Computed values

[PW91] TiCoNiSi2 [I-4m2] (remark: doubtful: it includes the strain energy of another functional's geometry): formation energy from the elements = -0.59 eV atom⁻¹
[PBE+D3(BJ)] W3TaS2Se6 [P3m1]: atomic volume = 19.5 Å³ per atom
[r2SCAN] AlNbC2 [P63mc]: me* = 0.34 m_e
[LDA] GaAl2AsSb2 [P3m1]: hole effective mass (harmonic mean over directions) = 0.128 m_e, polycrystalline shear modulus in the Voigt-Reuss-Hill approximation = 34.25 GPa, aggregate Young's modulus Y (VRH) = 86.51 GPa, C11 = 112.5 GPa, C12 = 37.47 GPa
[LDA] ordered InP0.5As0.5 [P3m1], uniaxial strain ε = -1.5% along [0001]: atomic volume = 26.0 Å³ per atom
[r2SCAN] ordered Zr0.5Ti0.5N [P4/mmm]: density of electronic states g(E) within roughly 0.2 eV on either side of the Fermi level = 0.423 states/eV per atom, average vF = 7.201 10⁵ m/s
[PBEsol] ordered Mg0.25Cd0.25Zn0.5Te [Cm]: computed band gap = 1.17 eV
[LDA+U] SrPbTi2O6 [Imm2] (remark: doubtful): hole effective mass (harmonic mean over directions) = 1.379 m_e
[LDA] Zr5C3Si2 [R-3m], under 6 GPa: atomic volume = 14.5 Å³ per atom
[PBE] Ba2BiSbO6 [R-3]: unit cell dimension a = 6.143 angstrom, unit-cell parameter c = 14.84 angstrom, mass per unit volume = 7.205 g/cm^3, mean nearest-neighbour distance = 2.205 angstrom; vs expt.: a = 6.059, c = 14.781 Å (diffraction)
[PBE0@PBE] Mg6S5Se [P3m1]: computed smallest direct gap = 4.457 eV
[MACE-MPA-0+D3(BJ) (machine-learned potential)] ordered W0.5Mo0.5Se2 [Pmmn], uniaxial strain ε = -0.5% along [010]: lowest zone-center optical phonon frequency (negative if imaginary) = 22.11 cm^-1
[PBEsol] θ-CuGa2 (remark: without LO-TO splitting): highest-frequency Γ mode without LO–TO splitting = 257 cm^-1
[PBE] tetragonal HfO2: atomic volume = 11.0 Å³ per atom; vs expt.: HfO2 (P21/c): volume 11.53 Å³/atom (diffraction)
[WC] BaAg2Se2 [I4/mmm], (001) in-plane biaxial strain of +2%: computed smallest direct gap = 0.252 eV
[PBEsol] CoNiSi2 [Pmn21], +1% biaxial strain in the (001) plane: atomic volume = 11.7 Å³ per atom
[PBEsol] CuGeSTe [R3m]: formation energy from the elements = -0.09 eV atom⁻¹
[AM05] matlockite-type BaFCl [P4/nmm] (remark: without LO-TO splitting): highest-frequency Γ mode without LO–TO splitting = 286 cm^-1
[PET-MAD-S 1.6 (machine-learned potential)] SrLa2P2Cl2 [Cc], (001) in-plane biaxial strain of +0.5%: atomic volume = 26.9 Å³ per atom
[MACE-MPA-0 (machine-learned potential)] ScSr2NbO6 [P4/mmm]: polycrystalline shear modulus in the Voigt-Reuss-Hill approximation = 84.19 GPa, aggregate Young's modulus Y (VRH) = 212.1 GPa, C11 = 305.9 GPa, C12 = 74.43 GPa, C13 = 74.53 GPa, C33 = 268.2 GPa
[PBEsol] ordered Si0.75Ge0.25O2 [P1]: formation energy from the elements = -2.51 eV atom⁻¹
[LDA] ordered Mg1.5Zn1.5Al2N4 [C2], uniaxial strain ε = +3% along [010]: computed band gap = 1.85 eV
[PBEsol] MgBe2As2 [P-3m1] (remark: without LO-TO splitting): highest-frequency Γ mode without LO–TO splitting = 482 cm^-1
[HSE06] CdMgSn2O6 [R3], -2.4% biaxial strain in the (11-20) plane: computed band gap = 3.26 eV
[PBE] ordered MgGe0.5Si0.5N2 [P21]: hole effective mass (harmonic mean over directions) = 1.614 m_e
[SCAN] Cr6GaPb [Pm-3]: density of electronic states g(E) within roughly 0.2 eV on either side of the Fermi level = 0.736 states/eV per atom
[SCC-DFTB (tight binding)] diamond cubic Si [Fd-3m]: speed of sound (longitudinal, polycrystalline) = 8.869 km/s, vt (polycrystal) = 5.199 km/s, Debye temperature from elastic constants = 628.6 K; vs expt.: longitudinal speed of sound 9.04 km/s, transverse speed of sound 5.34 km/s, Debye temperature 645 K (cubic, single crystal)
[PBE] ordered In0.5Ga0.5N [P-4m2], uniaxial strain ε = +3% along [110]: atomic volume = 14.1 Å³ per atom
[HSE06@PBE] WMoS2Se2 [Pm], -3% biaxial strain in the (001) plane: computed smallest direct gap = 1.741 eV; vs expt.: WMoS2Se2 (alloy, P63/mmc): optical gap 1.74 eV (nanostructure, UV-Vis absorbance)
[PBEsol] alpha-Ti [P63/mmc]: atomic volume = 16.7 Å³ per atom; vs expt.: volume 17.66 Å³/atom (diffraction)
[HSE06@PBE] Mg3Zn2CdS3Se3 [P31m], uniaxial strain ε = -2.4% along [0001]: computed smallest direct gap = 2.904 eV
[AM05] AgIn2 [I4/mmm]: atomic volume = 21.8 Å³ per atom; vs expt.: AgIn2 (I4/mcm): volume 22.17 Å³/atom (diffraction)